Simulation summary

- S2 Ti1 (#136): PET-MAD-S 1.6 (machine-learned potential) lowest optical phonon frequency at Γ (imaginary shown as negative) 28.22 cm-1
- Mn3 O8 V2 (#2): CHGNet 0.3.0 (machine-learned potential) bulk modulus B 31 GPa [observed: Mn3 O8 V2 (Cmce): bulk modulus 116 GPa (high-pressure XRD to 12 GPa)]
- ordered ScZr0.75Ti0.25In (#12): HISS calculated energy band gap 0.0 eV
- Al1 Si2 Y2 (#71), (001) plane strained biaxially by -1%: MS2 near-Fermi-level density of states (DOS, window half-width ≈ 0.2 eV) 0.426 states/eV per atom
- C3 Ge3 Si2 (#42): r2SCAN+SOC average volume per atom 13 A^3/atom
- Cl6 Cs1 Sn1 Y1 (#149), (0001) plane strained biaxially by -1.5%: DFT-PBEsol average volume per atom 36 A^3/atom
- F6 Pd1 Rb2 (#164), under 5 GPa pressure: DFT-r2SCAN static dielectric constant ε_0 5
- Ag1 Au1 Bi1 Cl6 Tl1 (#146): DFT-PBEsol (remark: doubtful) hole effective mass m_h* harmonically averaged over directions 3.800 mₑ
- Al2 Cu1 Pt3 (#156), (0001) plane strained biaxially by +3.6%: EAM (force field) (remark: doubtful: it relaxed to a cell whose proportions differ from the given one's by over 8%) lowest optical phonon frequency at Γ (imaginary shown as negative) 36.60 cm-1
- Hf2 Hg1 Ti1 (#123): HISS average volume per atom 20 A^3/atom
- F6 In2 Mn1 Zn1 (#225), (110) plane strained biaxially by +1%: DFT-HSE06 calculated density 5.115 g cm⁻³, nearest-neighbor distance averaged over all atoms 2.254 Å, shortest bond length from In to its first coordination sphere 2.946 Å, longest center-to-vertex distance in the In coordination polyhedron 3.020 Å, (110) out-of-plane strain -1.033 %
- Al3 As2 P1 (#44): DFT (LDA) average volume per atom 22 A^3/atom
- Au1 Rh2 Zr1 (#123), in the ZrRh2Cu lattice: rev-vdW-DF2 near-Fermi-level density of states (DOS, window half-width ≈ 0.2 eV) 0.738 states/eV per atom, ⟨v_F⟩ 3.462 10⁵ m/s
- C3 V2 Zr4 (#157): mBEEF near-Fermi-level density of states (DOS, window half-width ≈ 0.2 eV) 0.980 states/eV per atom
- ScInW2N6 (Pm), -3% biaxial strain in the (100) plane: SevenNet-0 (machine-learned potential) (remark: without LO-TO splitting) top zone-centre optical mode 849 cm-1
- F1 I1 O2 (#9), (010) plane strained biaxially by +3%: rVV10 strain energy per atom 3.818 meV/atom, mean in-plane stress (negative in compression) 1.197 GPa
- AlAsO4 (Cmcm): PBEsol+D3(BJ) (remark: doubtful: it includes the strain energy of another functional's geometry) enthalpy of formation -2.0 eV/atom [observed: AlAsO4 (P3121): formation enthalpy -1431.1 kJ/mol, or -2.4721 eV/atom (298.15 K)]
- Cu4 Ni1 (#87), in the PdCu4 lattice: DFT-PBEsol lowest optical phonon frequency at Γ (imaginary shown as negative) 142.9 cm-1
- Sc1 Te1 (#194), (0001) plane strained biaxially by +0.8%: DFT-r2SCAN near-Fermi-level density of states (DOS, window half-width ≈ 0.2 eV) 0.599 states/eV per atom, strain energy per atom 0.864 meV/atom, mean in-plane stress (negative in compression) 0.691 GPa
- Ca1 Mg1 O5 Zn3 (#44): HISS calculated lowest direct bandgap 4.032 eV, hole effective mass m_h* harmonically averaged over directions 2.071 mₑ
- Hg2Be3S4Se (R3m): DFT-PBEsol isotropic shear modulus μ (Hill approximation) 28.17 GPa, Young's modulus (Voigt–Reuss–Hill average) 74.62 GPa, elastic constant C11 94.45 GPa, elastic constant C12 43.94 GPa, elastic constant C13 53.76 GPa, elastic constant C33 175.3 GPa
- ZrTiAg (I4mm), +2% uniaxial strain along [100]: DFT-r2SCAN average volume per atom 19 A^3/atom
- Al2 Ca1 O4 (#11): DFT-r2SCAN average bond length from Al to its 6 closest atoms 1.909 Å
- ordered In0.5Ga0.5N (#166): MN15-L calculated energy band gap 1.1 eV [observed: In0.5Ga0.5N (alloy, wurtzite, P63mc): band gap 1.75 eV (film, 295 K, optical absorption)]